Simulation summary

| Formula | Symmetry | System | Theory | Remark | Result | lab value |
|---|---|---|---|---|---|---|
| Y4ZrGe3 | P-31m, No. 162 | - | GGA-PBE | - | crystal density 5.74 g/cc; E_compound − E_competing phases 26 meV per atom; cohesive energy (E_coh) 5.08 eV/atom; density of states at the Fermi level 0.61 per eV per atom | - |
| LaNbO4 | P21, No. 4 | - | r²SCAN | - | V/N 14 Å³/atom | LaNbO4 (C2/c): volume = 13.85 Å³/atom (diffraction) |
| La6RuPt | P21/m | - | r²SCAN | - | largest site-resolved magnetic moment 0.09 μB; magnetisation μ_0M 0.05 T; magnitude of the spin polarisation of the Fermi-level density of states 2 %; energy of the lowest non-ferromagnetic order relative to the ferromagnetic state 6 meV per magnetic atom | - |
| In3AsSe2I2 | Imm2 | - | r2SCAN+rVV10 | or more | largest principal effective mass of holes 50 m0 | - |
| Na3BeF5 | P4/nmm | - | r²SCAN | - | formation energy per atom -3.2 eV/atom | - |
| RaTeI | P4bm, No. 100 | - | an independent-particle absorption spectrum (r2SCAN+rVV10, shifted to HSE06's gap) | - | 589 nm birefringence 0.103; n at 589 nm 2.25; theoretical absorption onset relative to the band gap 0.06 eV | - |
| Na5CuO2S | P4/mmm, No. 123 | - | r²SCAN | - | V/N 18 Å³/atom | volume = 18.84 Å³/atom (diffraction) |
| Cu2ZnSnS4 | I-42m | temperature: 600 | scattering in proportion to the density of states in r2SCAN with spin-orbit coupling | - | Seebeck coefficient α (no doping, 600 K, 1/τ ∝ DOS) -248 uV/K | - |
| potarite (PdHg) | - | - | linear response in r2SCAN | - | r2SCAN electron-phonon coupling strength 0.16 | - |
| cubic spinel Zn2GeO4 | - | - | r2SCAN, averaged at 300 K | - | avg. m_h* 2.31 m0 | - |
| KInTe2 | I-4m2, No. 119 | - | r2SCAN+rVV10 | - | magnetization M 0.0 Bohr magnetons per atom | - |
| AlGePo | R-3m, No. 166 | - | r2SCAN+rVV10 | - | magnetization M 0.0 Bohr magnetons per atom | - |
| LiLa2TaO6 | R-3, No. 148 | - | HSE | - | formation energy per atom -3.2 eV/atom | - |
| perovskite Ti3AlC | - | - | r²SCAN | - | magnetization M 0.0 Bohr magnetons per atom | - |
| GdZrIr2H4 | Amm2, No. 38 | - | r²SCAN | the magnetic order is undecided | largest site-resolved magnetic moment 6.88 μB; magnetisation μ_0M 0.00 T; magnitude of the spin polarisation of the Fermi-level density of states 0.0 %; energy of the lowest non-ferromagnetic order relative to the ferromagnetic state -3 meV per magnetic atom | - |
| KNa(NO2)2 | C2/m | compare: mixture | PBEsol against the same mixture | - | E(compound) − E(competing-phase mixture) in PBEsol 32 meV per atom | - |
| Ni4B3 | C2/c, No. 15 | - | r²SCAN | - | V/N 8 Å³/atom | volume = 8.52 Å³/atom (diffraction) |
| Ca3In2N4 | C2/c, No. 15 | - | r²SCAN | - | V/N 16 Å³/atom | - |
| ThFe2B6 | Immm, No. 71 | non-spin-polarized | r²SCAN | - | crystal density 8.27 g/cc; cohesive energy (E_coh) 6.26 eV/atom; density of states at the Fermi level 0.272 per eV per atom | - |
| ThTe2 | Fm-3m, No. 225 | - | HSE | - | theoretical smallest direct band-gap energy E_g,dir 1.23 eV; crystal density 7.63 g/cc; E_compound − E_competing phases 66 meV per atom | - |
| LiSrAuSnP | P4/nmm | - | r²SCAN | - | crystal density 6.58 g/cc; E_compound − E_competing phases 53 meV per atom; cohesive energy (E_coh) 3.45 eV/atom; density of states at the Fermi level 0.16 per eV per atom | - |
| Sn3Sb5 | P-3m1 | - | r²SCAN | - | magnetization M 0.0 Bohr magnetons per atom | - |
| Ga7Ge2Sb9H2 | Amm2, No. 38 | - | r²SCAN | - | magnetization M 0.0 Bohr magnetons per atom | - |
| K2Na2ZnSb2 | R-3m, No. 166 | - | r2SCAN+rVV10 | - | crystal density 2.86 g/cc; E_compound − E_competing phases 81 meV per atom; cohesive energy (E_coh) 2.10 eV/atom | - |
| Mg2PtO4 | Imma, No. 74 | - | r²SCAN | - | crystal density 6.60 g/cc; E_compound − E_competing phases 11 meV per atom; cohesive energy (E_coh) 4.92 eV/atom | - |
| ScWO3F3 | R3, No. 146 | - | r²SCAN | - | crystal density 4.62 g/cc; E_compound − E_competing phases 46 meV per atom; cohesive energy (E_coh) 6.13 eV/atom | - |
| Mg3ONBr | R3m | - | r2SCAN+rVV10 | - | theoretical E_P at the smallest direct gap 2.28 eV; theoretical absorption onset relative to the band gap 0.11 eV | - |
| A15 V3Si | Pm-3n, No. 223 | - | r²SCAN | - | formation energy per atom -0.5 eV/atom | formation enthalpy = -36.9 kcal/mol (298 K) |
| BaAg6As2 | P4/mmm | - | phonons alone in r2SCAN, at 300 K | - | r2SCAN electron mean free path at room temperature 6.8 nm | - |
| Na2AgAs | Cmcm, No. 63 | - | r²SCAN | - | static dielectric constant ε_0 16 | - |
| CdGeP2 chalcopyrite | - | - | r²SCAN | - | high-frequency relative permittivity 10.75 | electronic permittivity = 9.85 (chalcopyrite) |
| GeBr | P-3m1, No. 164 | - | r2SCAN+rVV10 | - | formation energy per atom -0.4 eV/atom | - |